First-principles data

## rhombohedral NaInF4(11-20) surface (R-3m, rhombohedral), 3.9 Å film
HSE06@PBE results
computed energy gap: 6.92 eV

## CsPbBrCl2 (P4/mmm)
HSE06@PBE results
computed energy gap: 2.28 eV
experiment: CsPbBrCl2 (alloy, Pnma): band gap = 2.88 eV

## trigonal GeSi5(11-20) surface (P3m1, trigonal), 3.9 Å film, hydrogen-capped
DFT (PBE) results
computed energy gap: 2.13 eV

## orthorhombic tridymite (silica) (C222_1, orthorhombic)
HSE06@PBE results
computed energy gap: 7.34 eV
experiment: SiO2 (phase not stated): band gap = 9.0 eV (300 K)

## PdNi2 (Immm)
DFT (PBE) results
computed energy gap: 0.00 eV

## cubic Mg3Lu(111) surface (Pm-3m, cubic), 10.4 Å film
DFT (PBE) results
computed energy gap: 0.00 eV

## monoclinic Ga2Al2NAs3 (Pm, monoclinic)
DFT (PBEsol) results
computed energy gap: 0.00 eV

## NbWMo, (010)-cut slab, about 9 Å thick (on the ordered crystal's own axes)
r2SCAN+rVV10 results
computed energy gap: 0.00 eV

## rhombohedral ordered Mg0.5Zn0.5O(11-20) surface (R3m, rhombohedral), 6.5 Å film
DFT (PBE) results
computed energy gap: 1.95 eV
experiment: Mg0.5Zn0.5O (alloy, P63mc): band gap = 4.5 eV (film)

## monoclinic dicopper tin trisulfide(010) surface, 17.2 Å film
HSE06 hybrid DFT results
computed energy gap: 0.88 eV

## monoclinic Pb6S5Se (C2/m, monoclinic)
HSE06@PBE results
computed energy gap: 0.56 eV

## MgSnAs2, (11-20)-cut slab, about 9 Å thick (on the ordered crystal's own axes), with Sb for the outermost As
HSE06 hybrid DFT results
computed energy gap: 0.93 eV